Computed values

Cl3 Zr1 (P6₃/mcm, No. 193) by DFT-HSE06 -> calculated energy gap 1.21 eV
zinc-blende GaSb (F-43m), on the r2SCAN+rVV10 structure by DD-RSH-CAM with spin-orbit coupling -> calculated smallest direct gap 0.75 eV [measured: band gap 0.72 eV (cubic, 300 K)]
lacunar spinel GaNb₄S₈ by r2SCAN+D4 -> calculated energy gap 0.00 eV [measured: band gap 0.13 eV (cubic lacunar spinel, single crystal, 300 K, infrared reflectivity)]
cubic Laves phase LaRu₂ by MS2 -> formation enthalpy -0.06 eV atom⁻¹
rock-salt NiO by r2SCAN+U (remark: without LO-TO splitting) -> highest-frequency Γ mode without LO–TO splitting 390 cm⁻¹ [measured: highest zone-centre phonon 399 cm⁻¹ (at room temperature, by infrared reflectivity, on a single crystal)]
tetragonal LaOCl (P4/nmm, No. 129) by DFT-HSE06 -> cell volume per atom 19.6 Å^3/atom [measured: volume 19.47 Å³/atom (293 K, diffraction)]
NaYbS2 (R-3m) by r2SCAN+D4 -> cell parameter a 3.938 angstrom, unit cell dimension c 19.408 angstrom [measured: a = 3.904 Å (tabulated as the in-plane octahedron edge)]
carlinite (Tl₂S) by B3LYP -> calculated smallest direct gap 1.72 eV [measured: band gap 1.12 eV (anti-CdI2-type superstructure, optical absorption)]